Simulation summary

1. Ru₂AuAl₃ [P4/mmm, tetragonal], (110) slab, 6.5 Å thick film: r²SCAN surface energy 1.86 J/m2
2. ZrTi5C6 [P4/mmm], neutral Zr vacancy, 48-atom cell: PBEsol density of states within about 0.4 eV of the Fermi level 0.216 states/eV per atom
3. Heusler ZrNi₂In, (110) slab, 4.4 Å thick film: MS-PBEl density of states within about 0.2 eV of the Fermi level 1.071 states/eV per atom
4. In₃GaP₄ [I4̄2m, tetragonal], (100) slab, 5.8 Å thick film: r2SCAN+D3(BJ)-ATM ionization potential 5.39 eV
5. La2Sn2O7 [Fd-3m], H substituting for O (next to 4 La), 1 in 28: r²SCAN lattice constant a 10.73 Å, mean distance from the doped site to its 4 nearest neighbours 2.335 Å, change in volume per atom -0.054 %
6. CoNi [P3̄m1, trigonal]: r²SCAN magnetic moment 1.23 μB/atom [lab value: CoNi (alloy, Fm-3m): saturation moment per atom 1.235 μB (magnetic induction)]
7. Nb₆FeSn [Pm3̄, cubic], Al replacing Sn (AlSn), 1 out of 4: PBEsol density of states within about 0.4 eV of the Fermi level 0.994 states/eV per atom
8. MgTbNi [Cmcm, orthorhombic], (001) slab, 9.8 Å thick film: PBEsol work function 3.31 eV
9. ScGa [Cmcm, orthorhombic], (100) slab, 4.0 Å thick film: HSE06 computed band gap 0.00 eV
10. TiCo₂Si [Fm3̄m, cubic]: HSE06 density of states within about 0.2 eV of the Fermi level 0.127 states/eV per atom, spin polarisation near the Fermi level 100 %, largest spin moment on one atom 1.379 μB
11. Na₂BeGeSe₄ [I4̄, tetragonal]: r²SCAN lattice constant a 6.563 Å, lattice constant c 8.982 Å
12. CaAg₅F₈ [I4̄, tetragonal], O replacing F (OF) (2-fold site), 1 out of 16: PBEsol substitution energy 1.66 eV